DFT results

Nb4CN3 (space group P-3m1) / r2SCAN+D3(BJ)-ATM / cell volume per atom 11.0 Å3/atom
TaZn2 (space group P6_3/mmc) / PET-OMat-S (machine-learned potential) / cell volume per atom 15.0 Å3/atom
Hf3ZrSi4S4 (space group I4mm), under biaxial strain of +1.6% in the (100) plane / GGA-PBE / length of lattice vector c 16.50 Å / theoretical density 6.944 g/cm3 / mean nearest-neighbour (NN) spacing 2.590 Å / distance from sulfur to the closest atom in its first coordination shell 2.642 Å / longest S bond length in the first coordination shell 3.250 Å / strain component in the direction normal to (100) -0.753 %
MgAgZnPb (space group F-43m) / LAK / calculated band gap 0.00 eV
Ba2TiTaO6 (space group P4/mmm) / MACE-MPA-0 (machine-learned potential) / cell volume per atom 13.8 Å3/atom
TiSTe, two-dimensional crystal, uniaxial strain ε_xx = +3%, x ∥ shortest lattice vector / PET-OMat-S (machine-learned potential) / strain energy 4.388 meV/atom / σ_2D (uniaxial, tensile positive) 1.267 N/m
CrMoN2 (space group Cm), +2.4% biaxial strain in the (100) plane, other dimensions held / LDA (remark: doubtful: the cells may differ in a second way, such as a distortion that only some of them made, so their differences needn't come from the stated change) / D(E) averaged from about 0.4 eV below to about 0.4 eV above E_F 0.552 states/eV per atom
Y2TeO6 (space group R-3), on the lattice of La2TeO6 / GGA-PBEsol / calculated min. direct gap 4.278 eV
H2FeO2 (space group P-3m1) / LDA+U / calculated band gap 2.23 eV
SbScO3 (space group P4mm) / rev-vdW-DF2 / calculated band gap 0.62 eV
β-NiAl / r²SCAN / D(E) averaged from about 0.2 eV below to about 0.2 eV above E_F 0.400 states/eV per atom / mean Fermi velocity ⟨v_F⟩ 7.555 10⁵ m/s / temperature of fusion (T_fus) 2062 K [experiment: melting point 1911 K]
Ni4Bi3Sb (space group P-6m2) / GGA-PBEsol / cell volume per atom 18.4 Å3/atom